Computed values

HISS gives trigonal AuPt2Sr6 [P-31m] a calculated band-gap energy of 0.00 eV.
HSE06 hybrid DFT predicts that the (110) face of tetragonal Ti3HfC2N2 [P4mm] (8.7 Å film) has a calculated band-gap energy of 0.00 eV.
r2SCAN meta-GGA gives chalcopyrite CdGeAs2 [I-42d] (remark: doubtful: the gap is so narrow that the bands may be crossed or inverted) a calculated band-gap energy of 0.08 eV. As measured, it has a band gap of 0.57 eV.
HSEsol predicts that the (100) face of triclinic AlCu5Pt4 [P-1] (8.4 Å film) has a calculated band-gap energy of 0.00 eV.
HSE12s gives tetragonal Sn4SbAs2 [I-42m] a calculated band-gap energy of 0.00 eV.
HSE06 hybrid DFT gives the (11-20) face of rhombohedral CdK2Rb2P2 [R-3m] (14.5 Å film) a calculated band-gap energy of 0.94 eV.
r2SCAN meta-GGA gives trigonal Nb3KRb2O9 [P3m1] a calculated band-gap energy of 2.94 eV.
r2SCAN+SOC predicts that the (001) face of orthorhombic AlGa2InIrCa [Pmma] (21.3 Å film) has a calculated band-gap energy of 0.00 eV.